Q: What does HSE06 give for InAl3N2As2 (P3m1) (remark: without LO-TO splitting)?
A: The highest optical phonon frequency at Γ is 729 cm-1.

Q: What does r2SCAN give for Zr<sub>2</sub>Au<sub>3</sub> (P4/nmm) (remark: without LO-TO splitting)?
A: The highest optical phonon frequency at Γ is 218 cm-1.

Task: estimate the PET-MAD-S 1.6 (machine-learned potential) result for HgInPSe (R3m) (remark: without LO-TO splitting).
Answer: highest optical phonon frequency at Γ 306 cm-1

Q: What does PBEsol give for Sc<sub>2</sub>Se<sub>3</sub> (Pnma) ((001) in-plane biaxial strain of +3%) (remark: without LO-TO splitting)?
A: The highest optical phonon frequency at Γ is 268 cm-1.

Task: estimate the HSE06 result for HfZr<sub>2</sub>Ru<sub>3</sub> (P4/mmm) ([001] axis strained uniaxially by -1.5%) (remark: without LO-TO splitting).
Answer: highest optical phonon frequency at Γ 290 cm-1

Task: estimate the PBEsol result for Nb<sub>3</sub>C (Cmcm) (remark: without LO-TO splitting).
Answer: highest optical phonon frequency at Γ 492 cm-1

Q: What does PBEsol give for VCrB2 (Amm2) (remark: without LO-TO splitting)?
A: The highest optical phonon frequency at Γ is 818 cm-1.

Task: estimate the PET-OMat-S (machine-learned potential) result for PtPdTe<sub>4</sub> (P-3m1) (remark: without LO-TO splitting).
Answer: highest optical phonon frequency at Γ 183 cm-1

Task: estimate the r2SCAN result for Ag2PbSiS2Se2 (Fmm2) (remark: without LO-TO splitting).
Answer: highest optical phonon frequency at Γ 502 cm-1

Q: What does PBEsol give for MoPt (Pmma) (-2.4% biaxial strain in the (010) plane) (remark: without LO-TO splitting)?
A: The highest optical phonon frequency at Γ is 247 cm-1.

Q: What does HSE06 give for epsilon-FeSi-type NiSi (-3% (001) biaxial strain, out-of-plane dimension fixed) (remark: without LO-TO splitting)?
A: The highest optical phonon frequency at Γ is 432 cm-1.
Measurements on NiSi (Pnma) find a highest zone-centre phonon of 398 cm⁻¹ (film, Raman scattering at room temperature).

Q: What does r2SCAN give for Al2BAs3 (P3m1) (+1% uniaxial strain along [0001]) (remark: without LO-TO splitting)?
A: The highest optical phonon frequency at Γ is 626 cm-1.

Q: What does PBEsol give for FeCd<sub>2</sub>Ag (P4/mmm) ((001) in-plane biaxial strain of +2%) (remark: without LO-TO splitting)?
A: The highest optical phonon frequency at Γ is 202 cm-1.

Q: What does MACE-MPA-0 (machine-learned potential) give for MgRuSi<sub>2</sub>O<sub>6</sub> (C2/m) (remark: without LO-TO splitting)?
A: The highest optical phonon frequency at Γ is 959 cm-1.

Task: estimate the r2SCAN result for Zn<sub>2</sub>PBr (I-42d) ([001] axis strained uniaxially by -1.5%) (remark: without LO-TO splitting).
Answer: highest optical phonon frequency at Γ 412 cm-1

Task: estimate the PET-OMAD-S (machine-learned potential) result for ordered LiMg<sub>0.5</sub>Zn<sub>0.5</sub> (Fm-3m) (remark: without LO-TO splitting).
Answer: highest optical phonon frequency at Γ 356 cm-1

Q: What does PBEsol give for AgZn<sub>2</sub>Ga (R3m) (remark: without LO-TO splitting)?
A: The highest optical phonon frequency at Γ is 209 cm-1.

Q: What does PBEsol give for TiPt<sub>6</sub>Pd (P4/mmm) (at 5 gigapascals) (remark: without LO-TO splitting)?
A: The highest optical phonon frequency at Γ is 214 cm-1.

Q: What does LDA give for B2 RuAl (Pm-3m) (remark: without LO-TO splitting)?
A: The highest optical phonon frequency at Γ is 326 cm-1.

Task: estimate the PBEsol result for SrLi<sub>2</sub>SiTe<sub>4</sub> (I222) (remark: without LO-TO splitting).
Answer: highest optical phonon frequency at Γ 351 cm-1

Task: estimate the PBEsol result for FeSi<sub>2</sub> (I4/mcm) (remark: not the ground state; without LO-TO splitting).
Answer: highest optical phonon frequency at Γ 434 cm-1

Task: estimate the r2SCAN result for Hf<sub>2</sub>S (P6<sub>3</sub>/mmc) ([11-20] axis strained uniaxially by +1.2%) (remark: without LO-TO splitting).
Answer: highest optical phonon frequency at Γ 315 cm-1

Task: estimate the r2SCAN result for Sr<sub>2</sub>AuO<sub>4</sub> (I4/mmm) (remark: without LO-TO splitting).
Answer: highest optical phonon frequency at Γ 651 cm-1

Q: What does PBEsol give for In<sub>4</sub>NP<sub>2</sub>As (R3m) (at 4 gigapascals) (remark: without LO-TO splitting)?
A: The highest optical phonon frequency at Γ is 510 cm-1.